DFT results

When Ca2AgAs [Fm-3m] is calculated with r²SCAN, the calculated band gap is 0.00 eV.
When TiCo2Al3 [P4/mmm] is calculated with PET-OMat-S (machine-learned potential), the bulk modulus is 143 GPa.
We ran HSE12 on NbAl [Fd-3m] (remark: doubtful) and found that its mean Fermi velocity is 6.844 10⁵ m/s.
We ran GGA-PBEsol on Mg3ZnSTe3 [R3m] and found that its hole mass (harmonic mean over directions) is 0.390 m_e, its shear modulus (Hill average) is 14.88 GPa, its Young's modulus (Hill average) is 40.06 GPa, its elastic constant C11 is 68.03 GPa and its elastic constant C12 is 36.27 GPa.
We ran r²SCAN on HfSiGe2O8 [C2/m] (remark: without LO-TO splitting) and found that its top optical phonon is 851 cm⁻¹.
We ran vdW-DF-C09 on LaSn2Sb [P4/mmm] and found that its density of states within about 0.2 eV of the Fermi level is 0.576 states/eV per atom.
We ran vdW-DF3-opt1 on CsLiCu2Br4 [I222] (+1% strain applied along the [100] axis) and found that its energy relative to the unstrained cell is 0.093 meV/atom and its uniaxial stress, positive in tension is 0.158 GPa.
When inverse Heusler Mn2NiSn is calculated with GGA-PBEsol (remark: not the ground state), the energy of formation is 0.07 eV per atom.
When TaPt3 [P4/mmm] is calculated with MS-PBEl, the energy of formation is -0.47 eV per atom.
We ran HSE on AuCuAl2Se4 [I-4] and found that its volume is 23.0 Å³ per atom.
When Sc2Ti3N4 [P-3m1] is calculated with BEEF-vdW, the volume is 11.4 Å³ per atom.
When YCo4Ga [F-43m] is calculated with LDA+SOC, the net moment is 0.64 μB per atom. When YCo4Ga (alloy, P6/mmm) is measured, the saturation moment per atom is 0.7167 μB (4 K, magnetisation to 9 T).
When Cu2HgSnTe4 [I-42m] (ε_biax = +0.75% in the (001) plane) is calculated with HSE, the calculated smallest direct gap is 0.422 eV, the energy relative to the unstrained cell is 0.599 meV/atom and the mean in-plane stress, positive in tension is 0.454 GPa.
We ran SOGGA on CrC [Fm-3m] (ε_biax = +0.8% in the (110) plane) and found that its density of states within about 0.2 eV of the Fermi level is 1.086 states/eV per atom, its mean Fermi velocity is 2.765 10⁵ m/s, its spin polarisation near the Fermi level is 38.86 %, its largest spin moment on one atom is 0.768 μB, its energy relative to the unstrained cell is 1.008 meV/atom and its mean in-plane stress, positive in tension is 3.322 GPa.
We ran PBEsol+DMFT on Zr2TaRh [Cmmm] and found that its largest lasting moment of a d shell in the paramagnet is 0.055 μB, its largest instantaneous moment of a d shell is 1.218 μB and its mass enhancement of the quasiparticles is 1.019.
We ran HSE on CdZn4S5 [R3m] (shear strain of +5.4% between the [0001] and [11-20] directions) and found that its calculated smallest direct gap is 2.668 eV, its energy relative to the unstrained cell is 4.777 meV/atom and its shear stress is 1.346 GPa. Experimentally, CdZn4S5 (alloy, F-43m) has a band gap of 3.25 eV (film, 190 nm, optical absorption).